Computed values

CdMgCl4, sheet, +1% uniaxial strain in its plane, at right angles to a shortest lattice vector by HSE06 => electron affinity χ 3.03 eV
AlInCu2O4 (P-3m1, no. 164) by HSE06 => calculated band-gap energy 2.06 eV
In3P2As (P3m1, no. 156) by GW (G₀W₀@PBE) => calculated band-gap energy 0.60 eV
α-quartz GeO2 (P3221, no. 154), +0.75% uniaxial strain along [1-100] by GGA-PBEsol => mean lateral strain ε_lat -0.178 %
Hf4TiSe10, sheet by GGA-PBEsol => electron affinity χ 5.26 eV
WSSe (P3m1, no. 156) by PBE+D3(BJ) => formation enthalpy -0.74 eV/atom
Al4P2AsSb (Pmm2, no. 25), at 1.5 GPa by HSE06@PBE => calculated band-gap energy 1.12 eV
MgZn4SSe4 (Imm2) by PBE+D3(BJ) => harmonic mean of the directional hole effective masses 0.304 m_e
NbTaO5 (P21/m, no. 11), -1.5% biaxial strain in the (001) plane by GGA-PBEsol => lattice parameter a 3.841 angstrom, lattice parameter b 3.774 angstrom, lattice parameter c 13.12 angstrom, mass density 6.178 g/cc, ⟨d_NN⟩ 1.899 angstrom, smallest first-neighbour distance of oxygen 1.815 angstrom
HfAl2SrO6 (I-42m, no. 121) by MACE-MPA-0 (machine-learned potential) (remark: without LO-TO splitting) => maximum zone-center phonon frequency (no LO-TO splitting) 745 cm-1
AlGaInP3 (Cm, no. 8), Cm order with 71% unlike pairs by GFN1-xTB (tight binding) => atomic volume 23.1 Å³/atom
TaFeS4 (Cmmm, no. 65) by LDA => mean density of states in a window of roughly ±0.4 eV centred on E_F 0.696 states/eV per atom, largest atomic spin magnetic moment 1.033 Bohr magnetons
MgCdZn2S4 (P3m1), P3m1 order with 10% unlike pairs by r²SCAN => mass density 3.779 g/cc, ⟨d_NN⟩ 2.389 angstrom, lattice parameter a 3.934 angstrom, lattice parameter c 25.95 angstrom
GeIn2Te4, sheet, -1.5% biaxial strain in its plane by WC => mean density of states in a window of roughly ±0.2 eV centred on E_F 0.225 states/eV per atom
GaInO3 II, -2% biaxial strain in the (0001) plane by rev-vdW-DF2 => harmonic mean of the directional hole effective masses 1.749 m_e
L10 FePd (P4/mmm, no. 123) by RPBE => magnetic moment per atom 1.70 μB/atom; vs measured: Fe0.5Pd0.5 (alloy, Fm-3m): saturation moment per atom 1.586 μB